DFT results

When lithium hydride (LiH) (Fm-3m) is calculated with RPBE, the isotropic shear modulus is 39.2 GPa, the isotropic Young's modulus is 84.8 GPa, the isotropic Poisson's ratio is 0.0828, the elastic constant C11 is 74.1 GPa, the elastic constant C12 is 13.7 GPa and the elastic constant C13 is 13.7 GPa. In experiments on it, the shear modulus is 35.6 GPa (powder, ultrasonic pulse-echo), the Young's modulus is 77.6 GPa (powder, ultrasonic pulse-echo), the Poisson's ratio is 0.089 (polycrystal, 298 K, 7Li isotope, Voigt average of single-crystal constants, ultrasound), the C11 is 67.5 GPa (NaCl type, single crystal, 298 K, 7Li isotope, ultrasonic) and the C12 is 14.85 GPa (single crystal, 298 K, natural Li isotopes, adiabatic).
When CuInTe2 (I-42d) is calculated with r2SCANh, the isotropic shear modulus is 22.4 GPa, the isotropic Young's modulus is 58.5 GPa, the isotropic Poisson's ratio is 0.303, the elastic constant C11 is 68.3 GPa, the elastic constant C12 is 40.6 GPa and the elastic constant C13 is 40.1 GPa. Experimentally, it has a Young's modulus of 64 GPa (chalcopyrite, ultrasound) and a Poisson's ratio of 0.313.
We ran B3LYP on chalcopyrite zinc germanium arsenide and found that its isotropic shear modulus is 41.5 GPa, its isotropic Young's modulus is 101 GPa, its isotropic Poisson's ratio is 0.217, its elastic constant C11 is 98.8 GPa, its elastic constant C12 is 39.2 GPa and its elastic constant C13 is 40.4 GPa.
We ran DFT (PBEsol) on siderite (ferrous carbonate) and found that its isotropic shear modulus is 48.8 GPa, its isotropic Young's modulus is 129 GPa, its isotropic Poisson's ratio is 0.324, its elastic constant C11 is 239 GPa, its elastic constant C12 is 109 GPa and its elastic constant C13 is 82.1 GPa. Experimentally, it has a shear modulus of 51 GPa (siderite, isotropic polycrystalline average), a Poisson's ratio of 0.32 (siderite, isotropic polycrystal average), a C11 of 229 GPa (by Brillouin spectroscopy), a C12 of 112 GPa (by Brillouin spectroscopy) and a C13 of 75 GPa (by Brillouin spectroscopy). Experimentally, FeCO3 (siderite, R-3c) has a Young's modulus of 125 GPa (film, 298 K, average, polycrystalline corrosion scale grown on carbon steel, Vickers micro-indentation).
We ran vdW-DF-cx on B2 cobalt aluminide (Pm-3m) and found that its isotropic shear modulus is 126 GPa, its isotropic Young's modulus is 311 GPa, its isotropic Poisson's ratio is 0.229, its elastic constant C11 is 322 GPa, its elastic constant C12 is 126 GPa and its elastic constant C13 is 126 GPa. Measurements on it find a Young's modulus of 294 GPa (B2).
When zirconium tungstate (ZrW2O8) (P2_13) is calculated with PBE+D3 (remark: D3 may have made this false), the isotropic shear modulus is 30.0 GPa, the isotropic Young's modulus is 80.9 GPa, the isotropic Poisson's ratio is 0.350, the elastic constant C11 is 140 GPa, the elastic constant C12 is 65.0 GPa and the elastic constant C13 is 65.0 GPa. In the lab, it shows a C11 of 161.8 GPa (0 K, resonant ultrasound) and a C12 of 75.5 GPa (0 K, resonant ultrasound).
When orthorhombic antimony(III) sulfide is calculated with rev-vdW-DF2, the isotropic shear modulus is 16.6 GPa, the isotropic Young's modulus is 42.1 GPa, the isotropic Poisson's ratio is 0.267, the elastic constant C11 is 35.2 GPa, the elastic constant C12 is 17.5 GPa and the elastic constant C13 is 14.7 GPa.
We ran RPBE on YCrO4 (I41/amd) and found that its isotropic shear modulus is 42.7 GPa, its isotropic Young's modulus is 114 GPa, its isotropic Poisson's ratio is 0.329, its elastic constant C11 is 177 GPa, its elastic constant C12 is 47.1 GPa and its elastic constant C13 is 78.3 GPa.
When rock salt niobium(IV) carbide is calculated with BLYP, the isotropic shear modulus is 186 GPa, the isotropic Young's modulus is 455 GPa, the isotropic Poisson's ratio is 0.223, the elastic constant C11 is 578 GPa, the elastic constant C12 is 122 GPa and the elastic constant C13 is 122 GPa. In experiments on it, the shear modulus is 198 GPa (room-temperature experiment of Brown et al. 1966), the Young's modulus is 580 GPa, the Poisson's ratio is 0.22 (cubic, 293 K), the C11 is 620 GPa (rock salt, single crystal) and the C12 is 200 GPa (rock salt, single crystal).
We ran DFT (PBEsol) on BaV6O11 (P63/mmc) and found that its isotropic shear modulus is 93.3 GPa, its isotropic Young's modulus is 242 GPa and its isotropic Poisson's ratio is 0.296.
We ran B3LYP on KTP-type rubidium titanyl phosphate and found that its isotropic shear modulus is 51.0 GPa, its isotropic Young's modulus is 127 GPa, its isotropic Poisson's ratio is 0.246, its elastic constant C11 is 152 GPa, its elastic constant C12 is 44.8 GPa and its elastic constant C13 is 47.0 GPa.
We ran rVV10 on dicalcium nitride (Ca2N) (R-3m) and found that its isotropic shear modulus is 16.1 GPa, its isotropic Young's modulus is 42.0 GPa, its isotropic Poisson's ratio is 0.305, its elastic constant C11 is 103 GPa, its elastic constant C12 is 28.4 GPa and its elastic constant C13 is 6.6 GPa.
We ran hybrid DFT (HSE06) on wurtzite indium(III) nitride and found that its isotropic shear modulus is 61.6 GPa, its isotropic Young's modulus is 162 GPa, its isotropic Poisson's ratio is 0.313, its elastic constant C11 is 235 GPa, its elastic constant C12 is 111 GPa and its elastic constant C13 is 92.0 GPa. When it is measured, the C12 is 104 GPa (wurtzite, 300 K). When InN (P63mc) is measured, the C11 is 225 GPa (film, grazing-incidence inelastic x-ray scattering) and the C13 is 108 GPa (film, grazing-incidence inelastic x-ray scattering).
When Mo (Im-3m) is calculated with HSEsol, the isotropic shear modulus is 148 GPa, the isotropic Young's modulus is 382 GPa, the isotropic Poisson's ratio is 0.290, the elastic constant C11 is 564 GPa, the elastic constant C12 is 172 GPa and the elastic constant C13 is 172 GPa. In experiments on it, the shear modulus is 123 GPa (isotropic-solid value), the Young's modulus is 324 GPa (bcc), the Poisson's ratio is 0.307, the C11 is 465 GPa (bcc, single crystal) and the C12 is 172.4 GPa (single crystal, 298 K, adiabatic).
When titanite (calcium titanium silicate) (C2/c) is calculated with r2SCAN0, the isotropic shear modulus is 81.4 GPa, the isotropic Young's modulus is 206 GPa, the isotropic Poisson's ratio is 0.265, the elastic constant C11 is 221 GPa, the elastic constant C12 is 85.3 GPa and the elastic constant C13 is 70.1 GPa.
We ran BEEF-vdW on B2 NiAl (Pm-3m) and found that its isotropic shear modulus is 72.4 GPa, its isotropic Young's modulus is 188 GPa, its isotropic Poisson's ratio is 0.300, its elastic constant C11 is 205 GPa, its elastic constant C12 is 133 GPa and its elastic constant C13 is 133 GPa. Measurements on it find a shear modulus of 76 GPa, a Young's modulus of 188 GPa (B2, polycrystal, 298 K, stoichiometric), a Poisson's ratio of 0.31 (single crystal, aggregate average of measured single-crystal constants), a C11 of 199 GPa and a C12 of 135.4 GPa (single crystal).
We ran DFT (r2SCAN) on LiN3 (C2/m) and found that its isotropic shear modulus is 17.6 GPa, its isotropic Young's modulus is 45.7 GPa, its isotropic Poisson's ratio is 0.301, its elastic constant C11 is 68.4 GPa, its elastic constant C12 is 20.3 GPa and its elastic constant C13 is 14.3 GPa.
When wurtzite aluminum nitride (P6_3mc) is calculated with PBE0, the isotropic shear modulus is 131 GPa, the isotropic Young's modulus is 327 GPa, the isotropic Poisson's ratio is 0.244, the elastic constant C11 is 408 GPa, the elastic constant C12 is 141 GPa and the elastic constant C13 is 110 GPa. Experimentally, it has a shear modulus of 130 GPa (polycrystal, ultrasonic), a Young's modulus of 345 GPa (298 K), a Poisson's ratio of 0.24 (ceramic, substrate material), a C11 of 410 GPa (wurtzite, 300 K), a C12 of 149 GPa (wurtzite, 298 K) and a C13 of 100 GPa.
When β1-trinickel silicide is calculated with DFT-LDA, the isotropic shear modulus is 122 GPa, the isotropic Young's modulus is 317 GPa, the isotropic Poisson's ratio is 0.297, the elastic constant C11 is 374 GPa, the elastic constant C12 is 203 GPa and the elastic constant C13 is 203 GPa. Experimentally, Ni3Si (Pm-3m) has a Young's modulus of 139.3 GPa.
We ran r2SCAN+D3 on BaV2O6·H2O (P2_12_12_1) and found that its isotropic shear modulus is 18.4 GPa, its isotropic Young's modulus is 47.1 GPa, its isotropic Poisson's ratio is 0.276, its elastic constant C11 is 61.7 GPa, its elastic constant C12 is 31.4 GPa and its elastic constant C13 is 24.9 GPa.
We ran DFT (PBE) on reedmergnerite (NaSi3BO8) and found that its isotropic shear modulus is 46.0 GPa, its isotropic Young's modulus is 113 GPa, its isotropic Poisson's ratio is 0.225, its elastic constant C11 is 209 GPa, its elastic constant C12 is 12.1 GPa and its elastic constant C13 is 45.4 GPa.
When hauerite (manganese disulfide) is calculated with AM05, the isotropic shear modulus is 106 GPa, the isotropic Young's modulus is 260 GPa, the isotropic Poisson's ratio is 0.232, the elastic constant C11 is 383 GPa, the elastic constant C12 is 51.6 GPa and the elastic constant C13 is 51.6 GPa.
We ran PBE0 on AlB2-type HfB2 (P6/mmm) and found that its isotropic shear modulus is 269 GPa, its isotropic Young's modulus is 601 GPa, its isotropic Poisson's ratio is 0.119, its elastic constant C11 is 650 GPa, its elastic constant C12 is 59.6 GPa and its elastic constant C13 is 119 GPa. When HfB2 (P6/mmm) is measured, the shear modulus is 236 GPa (hexagonal, average shear modulus), the Young's modulus is 500 GPa (polycrystal) and the Poisson's ratio is 0.12 (AlB2 type).
We ran revTPSS on Mg2Si (Fm-3m) and found that its isotropic shear modulus is 46.7 GPa, its isotropic Young's modulus is 110 GPa, its isotropic Poisson's ratio is 0.175, its elastic constant C11 is 119 GPa, its elastic constant C12 is 24.9 GPa and its elastic constant C13 is 24.9 GPa. In experiments on it, the shear modulus is 47.6 GPa (Voigt average from measured stiffnesses), the Young's modulus is 120 GPa (antifluorite), the Poisson's ratio is 0.18, the C11 is 121 GPa (300 K) and the C12 is 22 GPa (300 K).
When fluorite cadmium(II) fluoride (Fm-3m) is calculated with vdW-DF-cx, the isotropic shear modulus is 30.5 GPa, the isotropic Young's modulus is 83.4 GPa, the isotropic Poisson's ratio is 0.367, the elastic constant C11 is 178 GPa, the elastic constant C12 is 67.6 GPa and the elastic constant C13 is 67.6 GPa. When it is measured, the shear modulus is 33.01 GPa (fluorite, 295 K, Hill average of single-crystal constants, ultrasonic pulse), the Poisson's ratio is 0.358 (fluorite, 295 K, Hill average of single-crystal constants, ultrasonic pulse), the C11 is 184 GPa (fluorite, single crystal, 295 K) and the C12 is 68 GPa (fluorite, single crystal, 300 K, ultrasonic).
We ran SCAN on strontium nitrate (Sr(NO3)2) (Pa-3) and found that its isotropic shear modulus is 14.3 GPa, its isotropic Young's modulus is 38.3 GPa, its isotropic Poisson's ratio is 0.340, its elastic constant C11 is 51.1 GPa, its elastic constant C12 is 34.4 GPa and its elastic constant C13 is 34.4 GPa. Measurements on Sr(NO3)2 (Pa-3) find a shear modulus of 13.8 GPa (298 K, Hill average of single-crystal elastic constants), a Young's modulus of 36 GPa (298 K, Hill average of single-crystal elastic constants), a Poisson's ratio of 0.347 (293 K, Hill average of single-crystal elastic constants), a C11 of 42.55 GPa (293 K, ultrasonic) and a C12 of 29.21 GPa (293 K, ultrasonic).
We ran optB88-vdW on FeAl (Pm-3m) and found that its isotropic shear modulus is 97.2 GPa, its isotropic Young's modulus is 247 GPa, its isotropic Poisson's ratio is 0.271, its elastic constant C11 is 260 GPa, its elastic constant C12 is 140 GPa and its elastic constant C13 is 140 GPa. As measured, it has a Young's modulus of 261 GPa (B2).
We ran PBE+D3 on γ-Ni31Si12 and found that its isotropic shear modulus is 76.4 GPa, its isotropic Young's modulus is 205 GPa, its isotropic Poisson's ratio is 0.344, its elastic constant C11 is 335 GPa, its elastic constant C12 is 177 GPa and its elastic constant C13 is 154 GPa. In experiments on Ni31Si12 (P321), the Young's modulus is 177 GPa (average in polycrystalline thin film).
We ran B3LYP on rutile FeF2 (P42/mnm) and found that its isotropic shear modulus is 35.0 GPa, its isotropic Young's modulus is 94.1 GPa, its isotropic Poisson's ratio is 0.344, its elastic constant C11 is 121 GPa, its elastic constant C12 is 89.8 GPa and its elastic constant C13 is 81.2 GPa. Experiment gives it a C11 of 126.5 GPa (1.5 K), a C12 of 98.7 GPa (at 1.5 K) and a C13 of 93 GPa (at 1.5 K).
When rhombohedral perovskite praseodymium aluminate is calculated with AM05, the isotropic shear modulus is 114 GPa, the isotropic Young's modulus is 286 GPa, the isotropic Poisson's ratio is 0.258, the elastic constant C11 is 352 GPa, the elastic constant C12 is 138 GPa and the elastic constant C13 is 101 GPa.
When alpha-titanium sesquioxide is calculated with RPBE, the isotropic shear modulus is 84.3 GPa, the isotropic Young's modulus is 221 GPa, the isotropic Poisson's ratio is 0.312, the elastic constant C11 is 310 GPa, the elastic constant C12 is 138 GPa and the elastic constant C13 is 145 GPa. Experiment gives it a shear modulus of 94.51 GPa (α-Al2O3 type, 296 K, Hill average of single-crystal constants, ultrasonic pulse) and a Poisson's ratio of 0.302 (α-Al2O3 type, 296 K, Hill average of single-crystal constants, ultrasonic pulse).
We ran HSE06+D3 on tetragonal sodium tetrahydroborate (P4_2/nmc) and found that its isotropic shear modulus is 13.9 GPa, its isotropic Young's modulus is 35.0 GPa and its isotropic Poisson's ratio is 0.263.